Computed values

As measured, Co (P63/mmc) has a volume of 11.07 Å³/atom (diffraction). vdW-DF-cx predicts that hcp Co has an atomic volume of 10.4 A^3/atom. When La2O3 (Ia-3) is measured, the volume is 18.62 Å³/atom (diffraction). DFT-LDA gives hexagonal La2O3 an atomic volume of 15.5 A^3/atom. Experimentally, Sr2CaWO6 (P21/c) has a band gap of 3.51 eV (double perovskite, powder, optical gap quoted from earlier work). r2SCANh predicts that double perovskite Sr2CaWO6 [P2_1/c] (structure relaxed at the r²SCAN level) has a calculated smallest direct gap of 4.45 eV. As measured, SeO2 (P42/mbc) has a volume of 14.65 Å³/atom (173 K, diffraction). B3LYP predicts that downeyite (SeO2) has an atomic volume of 16.8 A^3/atom. Experiment gives V2O5 (Pmmn) a = 11.52 Å (oP14, on the paper's own axes). BLYP gives alpha-V2O5 [Pmmn] (remark: it relaxed far from the starting structure) a lattice parameter a of 3.597 Å, a b of 11.529 Å and a lattice constant c of 5.567 Å. PBE0 gives LaPO4 [P21/c] an elastic modulus C33 of 170 GPa, an elastic modulus C44 of 47.2 GPa and an elastic modulus C66 of 47.5 GPa. AM05 predicts that MgFe2O4 [Imma] (remark: in the model cell's axes, which needn't be the real crystal's) has an elastic modulus C11 of 239 GPa, an elastic modulus C12 of 104 GPa, an elastic modulus C13 of 100 GPa, an elastic modulus C33 of 226 GPa, an elastic modulus C44 of 88.6 GPa and an elastic modulus C66 of 53.8 GPa. r2SCAN+D4 gives Cs3Bi2I6Cl3 [P-3m1] an atomic volume of 42.6 A^3/atom. Experimentally, Cs2CdGe3S8 (P212121) has a volume of 28.32 Å³/atom (293 K, diffraction). r2SCAN+D4 gives Cs2CdGe3S8 [P2_12_12_1] an atomic volume of 28.7 A^3/atom. DFT-LDA predicts that Ba4Ru3O10 [Cmce] has an elastic modulus C33 of 190 GPa, an elastic modulus C44 of 51.8 GPa and an elastic modulus C66 of 46.4 GPa. revPBE gives EuMg2Sb2 [P-3m1] a Eu spin magnetic moment ms of 6.89 Bohr magnetons. In the lab, CsCl (Pm-3m) shows a bulk modulus of 18.2 GPa (295 K, average of room-temperature measurements in Landolt-Börnstein). RPA predicts that α-CsCl [Pm-3m] (r2SCAN+rVV10 optimized structure) has a bulk modulus of 20 GPa. As measured, CuF2 (P21/c) has an ordered moment of 0.75 μB (monoclinic distorted rutile, for Cu, neutron powder diffraction). r2SCAN+D3 predicts that monoclinic CuF2 has a Cu spin magnetic moment ms of 0.74 Bohr magnetons. BEEF-vdW predicts that MgAgAs-type HfNiSn has a bulk modulus of 123 GPa. DFT-LDA predicts that Cs2SO4 [Pnma] has a highest vibrational frequency at Γ including longitudinal-transverse optical splitting of 1154 1/cm. In experiments on PbMoO4 (I41/a), the formation enthalpy is -1051.9 kJ/mol (wulfenite, 298.15 K). HSE06, corrected for spin-orbit coupling predicts that wulfenite (PbMoO4) has a heat of formation of -1.72 eV per atom. As measured, GaAs (F-43m) has a longitudinal speed of sound of 5.15 km/s (acoustic velocity for backward Brillouin scattering), a transverse speed of sound of 3.35 km/s (single crystal, 300 K, piezoelectrically active shear mode) and a Debye temperature of 344 K (cubic). GGA-PBE gives zinc-blende GaAs [F-43m] a longitudinal sound velocity of 4.77 km/s, a vT of 2.83 km/s and a Debye temperature (ΘD) of 323 K. In the lab, La2ZrS5 (Pnma) shows a volume of 21.71 Å³/atom (100 K, diffraction). r2SCAN+D3 gives La2ZrS5 [Pnma] an atomic volume of 21.8 A^3/atom. B3LYP predicts that YGa [Cmcm] has a net spin moment of 0.00 Bohr magnetons per atom. HSE06+D3 predicts that Sr2CuO2Br2 [I4/mmm] has a Cu spin magnetic moment ms of 0.67 Bohr magnetons. r2SCAN0 predicts that rocksalt UO has a U spin magnetic moment ms of 1.94 Bohr magnetons. In the lab, CsLaP4O12 (P21) shows a volume of 16.23 Å³/atom (293 K, diffraction). SCAN predicts that CsLaP4O12 [P21] has an atomic volume of 16.3 A^3/atom. When NbO2 (I41/a) is measured, the static permittivity is 17.5 (low-temperature tetragonal, along c, 298 K, IR reflectance oscillator fit). revPBE+D3 gives α-NbO2 [I41/a] a static relative permittivity of 40.9. SCAN predicts that Na3Li(SO4)2·6H2O [R3c] has a heat of formation of -1.49 eV per atom.